Calculated properties

formula  symmetry  case  method  remark  result  observed
HgCu$_{3}$O$_{2}$  P2, No. 3  -  HSE12  -  computed band gap 0.45 eV  -
Zr$_{3}$Au$_{6}$Fe$_{2}$Co  C2/m, No. 12  -  DFT (PBEsol)  -  lowest zone-centre optic mode frequency (negative when imaginary) 51.02 cm⁻¹  -
Mg$_{2}$Hg$_{4}$Se$_{5}$S  Cm, No. 8  (100) plane strained biaxially by +1.5%, remaining dimensions unchanged  AM05  -  computed smallest direct gap 0.231 eV  -
CsInW$_{2}$O$_{8}$  P$\bar{3}$m1, No. 164  -2% biaxial strain parallel to (10$\bar{1}$0)  r2SCAN meta-GGA  -  strain-induced change in total energy 2.676 meV atom⁻¹; average in-plane normal stress (+ tensile, − compressive) -1.075 GPa  -
Ge$_{3}$Si$_{4}$  R3m, No. 160  -  HSE12s  -  computed smallest direct gap 1.524 eV  -
Sr$_{2}$AsCl  R$\bar{3}$m, No. 166  -  AM05  -  lowest zone-centre optic mode frequency (negative when imaginary) 88.08 cm⁻¹  -
Ba$_{2}$SrCl$_{6}$  P$\bar{6}$2m, No. 189  -  B3LYP  -  computed band gap 6.11 eV  -
VGe2  I4/mmm  -  SCAN  -  enthalpy of formation -0.20 eV per atom  -
PbSO  P2$_{1}$2$_{1}$2, No. 18  -  r2SCAN meta-GGA  doubtful: the cell and its end members may not have kept one structure  mixing enthalpy with respect to Pbcn PbO$_{2}$ and Pbcn PbS$_{2}$ 69.48 meV atom⁻¹  -
SrMgTi$_{2}$SnO$_{8}$  Cm, No. 8  -  r2SCAN meta-GGA  -  cell volume per atom 12.6 Å3/atom  -
CdZn$_{2}$Te$_{3}$  Cc, No. 9  -  DFT (PBEsol)  -  lowest zone-centre optic mode frequency (negative when imaginary) 35.13 cm⁻¹  -
Ga4PAsSb2  Pmm2  -  r2SCAN meta-GGA  -  cell volume per atom 25.0 Å3/atom  -
La2YCu3O6  C2/m  -  DFT (PBEsol)  -  average electronic part of the relative permittivity 5.012; n$_{avg}$ (long-wavelength limit, mean over directions) 2.239  -
Al$_{5}$N$_{2}$P$_{3}$  R3m, No. 160  -  mTASK  -  computed band gap 1.34 eV  -
YAgOSe  R-3m  -  AM05  -  directionally averaged hole effective mass (harmonic mean) 0.886 m_0  -
BaS  R3m  -  PET-MAD-S 1.6 (machine-learned potential)  -  directionally averaged lattice thermal conductivity κ$_{L}$ at 300 K 3.547 W m-1 K-1; lattice thermal conductivity perpendicular to the c axis at 300 K 3.563 W m-1 K-1; c-axis lattice thermal conductivity at 300 K 3.516 W m-1 K-1; average lattice thermal conductivity of the isotopically pure crystal at 300 K 3.559 W m-1 K-1  -
β-yttrium pyrosilicate  -  -  r2SCAN+D3(BJ)  -  enthalpy of formation -3.55 eV per atom  -
TiV$_{2}$Mo  Fm$\bar{3}$m, No. 225  -  optB88-vdW  -  DOS near E$_{F}$ (about ±0.2 eV) 1.800 states/eV per atom; average band velocity magnitude at E$_{F}$ 3.543 10⁵ m/s  -
Sc$_{3}$ZrCu$_{2}$  P4/mmm, No. 123  (001) plane strained biaxially by +2.4%, remaining dimensions unchanged  PET-OMat-S (machine-learned potential)  without LO-TO splitting  highest-frequency Γ mode without LO–TO splitting 194 cm⁻¹  -
GaSbS$_{2}$  P2/c, No. 13  -  BEEF-vdW  -  enthalpy of formation -0.39 eV per atom  -
Hf$_{2}$ZnN  P6$_{3}$/mmc, No. 194  -  HSE06 hybrid DFT  without LO-TO splitting  highest-frequency Γ mode without LO–TO splitting 557 cm⁻¹  -
Co$_{3}$PdGeSi$_{3}$  R3, No. 146  -  r2SCAN+rVV10  -  enthalpy of formation -0.30 eV per atom  -
SrYGa  I4/mmm, No. 139  -  BEEF-vdW  -  enthalpy of formation -0.35 eV per atom  -
RuPtAl2  P4/mmm  -  SG4  -  cell volume per atom 13.5 Å3/atom  -
BaCuGe2  R-3m  -  PET-OMat-S (machine-learned potential)  -  enthalpy of formation -0.33 eV per atom  -
L11 PtCu  R$\bar{3}$m, No. 166  at 9 gigapascals  DFT (PBEsol)  without LO-TO splitting  highest-frequency Γ mode without LO–TO splitting 268 cm⁻¹  -
zircon-type yttrium orthovanadate  -  +3% [001]/[100] shear strain  HISS+SOC  without LO-TO splitting  highest-frequency Γ mode without LO–TO splitting 972 cm⁻¹  unstrained YVO4 (I41/amd): highest zone-centre phonon = 891 cm⁻¹ (powder, FT-Raman)
Ga$_{2}$AlNP$_{2}$  P3m1, No. 156  +1% biaxial strain parallel to (0001)  PBEsol+D3  -  cell volume per atom 17.3 Å3/atom  -
ScZn$_{3}$InO$_{6}$  R3m, No. 160  at 8 gigapascals  evGW0@r2SCAN  -  computed smallest direct gap 3.530 eV  -
Cs$_{2}$SrCdCl$_{6}$  Fm$\bar{3}$m, No. 225  +1.6% biaxial strain parallel to (110)  DFT (PBEsol)  -  computed smallest direct gap 4.092 eV  -
Re4S5Se3  P3m1  -  rVV10  -  density ρ 8.143 g/cc; mean NN distance 2.468 Å; unit-cell edge length a 3.293 Å; lattice parameter c 24.79 Å; avg. NN distance at the Re site (6 neighbors) 2.478 Å  -
Nb₄C₂SeSTe₂  No. 8  +1% (100) biaxial strain  optPBE-vdW  doubtful  DOS near E$_{F}$ (about ±0.2 eV) 0.189 states/eV per atom  -